Q: What does vdW-DF-C09 give for Al2Ga4P5Sb (Cm, No. 8) (biaxial ε∥ = +0.8%, (010) plane)?
A: The conduction-band effective mass is 0.34 m_0.

Task: estimate the PBEsol result for Ag2InMg (Fm-3m, No. 225).
Answer: electronic density of states near the Fermi level (within about 0.2 eV) 0.202 states/eV per atom, mean carrier speed at the Fermi energy 14.38 10⁵ m/s, directionally averaged bare plasma frequency 7.640 eV and orientationally averaged ρλ figure of merit 11.87 10⁻¹⁶ Ω m²

Q: What does HSE06@PBE give for BGa4N6Y (P3m1, No. 156)?
A: The computed band gap Eg is 2.81 eV.

Q: What does PBE give for ZnTiWO6 (Cm) (+1% uniaxial strain along [100]) (remark: doubtful)?
A: The hole effective mass mh* harmonically averaged over directions is 1.785 m_0.

Task: estimate the PET-OMAD-S (machine-learned potential) result for BiNaS2 (R-3m, No. 166) (biaxial ε∥ = -1.5%, (0001) plane).
Answer: strain energy 2.995 meV atom⁻¹ and average in-plane stress (σxx + σyy)/2 (tensile > 0) -1.373 GPa

Task: estimate the GW (G0W0@PBEsol) result for cubic AsGa (at 4 GPa).
Answer: computed minimum direct band gap 1.317 eV
When AsGa (zincblende, F-43m) at ambient pressure is measured, the band gap is 1.42 eV (298 K).

Q: What does PBEsol give for Si4TaTi2V (Pmm2, No. 25) (at 16 GPa)?
A: The electronic density of states near the Fermi level (within about 0.2 eV) is 0.554 states/eV per atom.

Q: What does LDA give for Ag2HN (R3m, No. 160)?
A: The computed band gap Eg is 0.00 eV.

Task: estimate the rev-vdW-DF2 result for AlAsGaN (P3m1, No. 156) (+4.5% uniaxial deformation along [1-100]) (remark: doubtful).
Answer: strain energy 7.446 meV atom⁻¹

Task: estimate the PBEsol+D3(BJ) result for GaAlP2 (P3m1) (at 0.5 GPa).
Answer: mean high-frequency relative permittivity 9.437

Task: estimate the PBE result for C (Ia-3).
Answer: V/N 5.6 Å3/atom
Measurements on C (Fd-3m) find a volume of 5.67 Å³/atom (323 K, diffraction).

Task: estimate the rev-vdW-DF2 result for Ge2S5Sc2 (P-3m1, No. 164).
Answer: hole effective mass mh* harmonically averaged over directions 0.552 m_0